Compound, Symmetry, Case, Theory, Remark, Magnetic moment [μB/atom], experiment
cubic Cu2GaMn, No. 225, starting from the Fm-3m structure, rSCAN, -, 0.96, -
hexagonal CsEuTe2, No. 194, uniaxially strained by +2.4% along [0001], r²SCAN, -, 1.51, -
cubic Cu3Mo, No. 223, -, mBEEF, -, 0.74, -
cubic IrO3Ru, No. 221, -, WC, doubtful, 0.00, -
tetragonal AlMnRh2, No. 123, -, LDA, -, 1.01, -
cubic FeSe6Sr2W, No. 225, -, PBEsol, -, 0.39, -
PtFe, R-3m, -, PBEsol, -, 1.55, "PtFe (L1_0, P4/mmm): saturation moment per atom = 1.7 μB (approximate value, magnetometry)"
orthorhombic FeSn2 (iron distannide), No. 70, "AFM, alternating (010) planes", PBEsol, -, 0.00, -
orthorhombic Li3NpS4, No. 69, -, N12, -, 0.25, -
tetragonal F5FeK2, No. 123, -, PBEsol, -, 0.00, -
FeCoPt2Ni2, P-6m2, at 2 GPa, MS-PBEl, -, 1.18, -
trigonal BiF9Fe2, No. 150, -, r²SCAN, not the ground state, 0.83, -
tetragonal Al8Cu4Eu, No. 139, -, PBE+U, -, 0.54, -
tetragonal AlMnPd2, No. 123, -, LDA, not the ground state, 1.02, -
monoclinic Fe7HfZr, No. 8, -, r²SCAN, -, 1.67, -
tetragonal Co2Fe5NiPt2, No. 99, -, r²SCAN, -, 2.01, -
tetragonal AlCFe2Pd, No. 123, -, LDA, -, 0.38, -
triclinic C12H12Br2Cl2CuN2, No. 2, -, r2SCAN+D3(BJ), -, 0.03, -
cubic Cr4InTe8, No. 216, parallel spin configuration, HSE06, -, 0.90, -
CoPt2, I4/mmm, -, WC, -, 0.89, -
PuIr2Si2, P4/nmm, -, HSE06, not the ground state, 1.01, -
cubic FeGeMnRh, No. 216, -, HSE06, "doubtful: the run may have ended in a false, metastable or unconverged electronic or spin state", 1.39, -
tetragonal BaCeMn2O6, No. 123, -, r²SCAN, -, 0.80, -
cubic perovskite F3NiTl, -, biaxially strained by -2% in the (110) plane, PBEsol, -, 0.00, "unstrained F3NiTl (6H, P63/mmc): saturation moment per atom = 0.084 μB (77 K)"
monoclinic Co3Fe2Pd4, No. 12, -, HSE06, -, 1.54, -
Co5Al7, Amm2, -, r²SCAN, -, 0.25, -
trigonal Al2La3O9Ti, No. 164, at 6 gigapascals, EV93, -, 0.07, -
monoclinic Mn2NbO8V, No. 10, -, AM05, -, 0.55, -
hexagonal AgAs2AuEu2, No. 187, -, HSE06, -, 2.33, -
trigonal Eu2N2O2Si, No. 164, -, PBEsol, -, 1.71, -
orthorhombic CoFe2Ge8Ni, No. 71, biaxially strained by -0.8% in the (010) plane, AM05, -, 0.09, -
tetragonal AsSeU, No. 129, -, r²SCAN, -, 0.89, "saturation moment per atom = 0.43 μB (4.2 K, spontaneous moment from easy-axis magnetisation)"